{"compound": "V2TiO4", "space_group": "Fd-3m, No. 227", "method": "HSE06", "formation energy [eV/atom]": -2.85}
{"compound": "CaZrN2", "space_group": "I41/amd", "method": "r2SCAN", "net magnetic moment [μB/atom]": 0.00}
{"compound": "jadeite (AlNaSi2O6)", "method": "r2SCAN", "formation energy [eV/atom]": -3.01, "observed": "formation enthalpy = -3012 kJ/mol (jadeite, 298.15 K)"}
{"compound": "BeNaAsO4", "space_group": "I-4, No. 82", "method": "HSE06", "computed least direct gap [eV]": 6.77}
{"compound": "AlFe5Mn2", "space_group": "P4/mmm, No. 123", "method": "r2SCAN", "formation energy [eV/atom]": -0.03}
{"compound": "Ho2GeCl2", "space_group": "P-3m1, No. 164", "method": "HSE06", "remark": "4f levels left out", "computed band gap [eV]": 0.36}
{"compound": "Ag4TeSe2", "space_group": "P1", "method": "r2SCAN", "shear modulus [GPa]": 10, "Young's modulus [GPa]": 28}
{"compound": "RbAl(SO4)2", "space_group": "P-3", "method": "r2SCAN", "formation energy [eV/atom]": -2.06}
{"compound": "Fe4MgBaO7", "space_group": "Cc, No. 9", "method": "r2SCAN+U", "density [g/cm³]": 4.92, "energy above competing phases [meV/atom]": 63}
{"compound": "ZnCd2S3", "space_group": "Cmc2_1, No. 36", "method": "HSE06", "computed least direct gap [eV]": 2.50}
{"compound": "MnLaSi", "space_group": "P4/nmm, No. 129", "method": "PBEsol+DMFT at 600 K with a fixed double counting", "magnetic ions' share of the states at the poorer edge of the gap by DMFT, taken as 0 if there is no gap or a wide band sets it [%]": 0.00, "mean lasting moment of the Mn atoms by DMFT [μB]": 3.19}
{"compound": "Nd4ZnS3", "space_group": "I4/mmm", "method": "r2SCAN", "remark": "4f moments left out", "net magnetic moment [μB/atom]": 0.00}
{"compound": "CoO2", "space_group": "C2/m, No. 12", "method": "r2SCAN+U", "remark": "not an altermagnet", "spin polarisation of a current along its best direction [%]": 0.00, "largest altermagnetic splitting [eV]": 0.00, "mean altermagnetic splitting [eV]": 0.000}
{"compound": "BiNa3O4", "space_group": "P2/c, No. 13", "system": "gap: HSE06, wavelength: 589, thickness: 500", "method": "r2SCAN with independent particles and HSE06's gap, at 589 nm", "refractive index at 589 nm, if that lies below the direct gap": 2.01, "birefringence at 589 nm, if that lies below the direct gap": 0.102}
{"compound": "CrCeB4", "space_group": "Pbam, No. 55", "method": "r2SCAN", "bulk modulus [GPa]": 198}
{"compound": "SnTiSb", "space_group": "Fddd, No. 70", "system": "(011) face", "method": "r2SCAN", "surface energy [J/m2]": 0.89}
{"compound": "ordered Ba0.8Sr0.2O", "space_group": "R-3m, No. 166", "method": "HSE06", "computed least direct gap [eV]": 3.50}
{"compound": "CuSr2O3", "space_group": "Immm, No. 71", "system": "double counting: fixed, bands: pbesol, kelvin: 600", "method": "PBEsol+DMFT at 600 K with a fixed double counting, paramagnetic", "paramagnet's gap by DMFT [eV]": 0.0, "mass enhancement by DMFT": 2.18, "electronic heat capacity coefficient γ by DMFT, per formula unit [mJ/(mol K²)]": 3.9, "paramagnet's largest lasting local moment along one axis by DMFT [μB]": 0.25, "largest instantaneous local moment along one axis by DMFT [μB]": 0.79, "observed": "CuSr2O3 (Immm): optical gap = 1.5 eV (roughly, the absorption edge, at an unstated temperature)"}
{"compound": "InCa", "space_group": "I4/mmm, No. 139", "method": "r2SCAN+rVV10", "density [g/cm³]": 4.63, "energy above competing phases [meV/atom]": -48, "cohesive energy [eV/atom]": 3.02, "states at Fermi level [per eV per atom]": 0.38}
{"compound": "HfPdAl", "space_group": "Amm2", "method": "r2SCAN", "remark": "the magnetic order is undecided", "net magnetic moment [μB/atom]": 0.14}
{"compound": "Al3ZnIr4", "space_group": "Pmmm, No. 47", "system": "(010) face", "method": "r2SCAN", "surface energy [J/m2]": 2.31}
{"compound": "Al4FeTb", "space_group": "P2_1/m, No. 11", "method": "r2SCAN", "density [g/cm³]": 5.14, "energy above competing phases [meV/atom]": 96, "states at Fermi level [per eV per atom]": 0.33}
{"compound": "A15 Mo3Ge", "space_group": "Pm-3n", "method": "r2SCAN", "net magnetic moment [μB/atom]": 0.00}
{"compound": "AlBaNaH6", "space_group": "Pnma, No. 62", "method": "HSE06", "computed least direct gap [eV]": 3.64}